DFT results

Compound	Symmetry	Case	Theory	Remark	V/N [Å3/atom]	measured
gallium monoselenide	C2/m	-	r²SCAN+D3(BJ)	-	24.7	GaSe (P63/mmc): volume 24.13 Å³/atom (diffraction)
Zr2N2O	I4/mmm	-	PET-OMAD-S (machine-learned potential)	-	17.5	-
PbSc	P2_1/m	-	DFT-r2SCAN	-	25.2	-
germanium disulphide	I-42d	under biaxial strain of +2.4% in the (110) plane	rev-vdW-DF2	doubtful: it relaxed to a cell whose proportions differ from the given one's by over 8%	24.1	unstrained GeS2 (I-42d): volume 22.88 Å³/atom (diffraction)